PBE predicts that CePbAl2O6 (R32) (under biaxial strain of -3.6% in the (0001) plane, other dimensions fixed) (remark: doubtful: the gap is so narrow that the bands may be inverted) has a directionally averaged hole effective mass (harmonic mean) of 1.536 mₑ.
optB88-vdW predicts that GaAlAsP (Pm) (-4.5% axial strain along [010] at fixed cross-section) has a directionally averaged hole effective mass (harmonic mean) of 0.239 mₑ.
In the lab, unstrained SiC (phase not stated) shows a hole mass of 1 m_e (mean value). GFN1-xTB (tight binding) predicts that SiC (P-6m2) (uniaxial [1-100] strain of -2%) (remark: doubtful: this method may have relaxed the cell to another structure than the given one) has a directionally averaged hole effective mass (harmonic mean) of 2.151 mₑ.
RPBE predicts that ordered In0.5Al0.5P (P-4m2) has a directionally averaged hole effective mass (harmonic mean) of 0.245 mₑ.
PBEsol gives ordered Ge1.5Si1.5N4 (Cc) a directionally averaged hole effective mass (harmonic mean) of 1.412 mₑ.
LDA gives ordered Ga0.125Al0.875P (Pm) (uniaxial [010] strain of -1%) a directionally averaged hole effective mass (harmonic mean) of 0.406 mₑ.
Experimentally, MoS2 (2H, P63/mmc) has a hole mass of 0.8 m_e (in the basal plane, 20 K, ARPES). PBE+D3(BJ) predicts that rhombohedral MoS2 has a directionally averaged hole effective mass (harmonic mean) of 0.686 mₑ.
r²SCAN gives Ca3WO6 (R-3) (remark: doubtful) a directionally averaged hole effective mass (harmonic mean) of 3.901 mₑ.
PBEsol gives LaScO3 (P2_1/m) (remark: doubtful) a directionally averaged hole effective mass (harmonic mean) of 2.280 mₑ.
RPBE predicts that Li7SbO6 (R3) (strained +3.6% in shear between [1-100] and [11-20]) (remark: doubtful) has a directionally averaged hole effective mass (harmonic mean) of 4.445 mₑ.
r²SCAN predicts that Mg4As2S (P-6m2) has a directionally averaged hole effective mass (harmonic mean) of 0.540 mₑ.
PBE+D3(BJ) predicts that W2Mo2S3Se5 (Cm) (biaxially strained by +2% in the (100) plane) has a directionally averaged hole effective mass (harmonic mean) of 0.731 mₑ, an elastic strain energy of 10.92 meV per atom and a mean in-plane stress σ∥ (positive = tensile) of 4.622 GPa.
PBE gives K2TaNbO6 (P4mm) (under biaxial strain of +2% in the (001) plane, other dimensions fixed) (remark: doubtful) a directionally averaged hole effective mass (harmonic mean) of 1.587 mₑ and an elastic strain energy of 13.31 meV per atom.
PBEsol gives cubic RbPbI3 a directionally averaged hole effective mass (harmonic mean) of 0.111 mₑ, a G_VRH of 6.96 GPa, a Hill Young's modulus EH of 18.40 GPa, an elastic tensor component C11 of 42.48 GPa and an elastic tensor component C12 of 4.41 GPa.
r²SCAN gives Mg2TiSiO6 (R3) a directionally averaged hole effective mass (harmonic mean) of 1.652 mₑ.
PBE gives In2GaAlO6 (P-6m2) (biaxially strained by -2.25% in the (0001) plane) (remark: doubtful) a directionally averaged hole effective mass (harmonic mean) of 2.304 mₑ.
As measured, CuCrS2 (R3m) has an ordered moment of 2.37 μB (for Cr, by neutron diffraction). r²SCAN predicts that CuCrS2 (R-3m) has a directionally averaged hole effective mass (harmonic mean) of 0.590 mₑ and a largest on-site spin moment of 2.806 μ_B.
r²SCAN gives Pb2HfTiO6 (Fm-3m) (under biaxial strain of +2% in the (001) plane, other dimensions fixed) a directionally averaged hole effective mass (harmonic mean) of 0.478 mₑ and a mean in-plane stress σ∥ (positive = tensile) of 7.942 GPa.
Experimentally, unstrained Se (trigonal, P3121) has a hole mass of 1.4 m_e (density-of-states). LAK gives trigonal Se (P3_121) (biaxially strained by +2% in the (0001) plane) a directionally averaged hole effective mass (harmonic mean) of 0.459 mₑ.
PBEsol gives La2AlTaO7 (Cmmm) (remark: doubtful) a directionally averaged hole effective mass (harmonic mean) of 1.371 mₑ.
LDA predicts that Sr2PbSnF8 (P4mm) (keeping the Ba2PbSnF8 lattice) has a directionally averaged hole effective mass (harmonic mean) of 2.598 mₑ.
PBE predicts that WMoO6 (Cmm2) (started as Cmm2 (form 1)) (remark: doubtful) has a directionally averaged hole effective mass (harmonic mean) of 1.817 mₑ.
mBJ gives LaNbO4 (Cmmm) a directionally averaged hole effective mass (harmonic mean) of 1.488 mₑ.
PBEsol gives α-LiH2N (I-4) (strained +1.5% in shear between [001] and [110]) (remark: doubtful) a directionally averaged hole effective mass (harmonic mean) of 4.066 mₑ.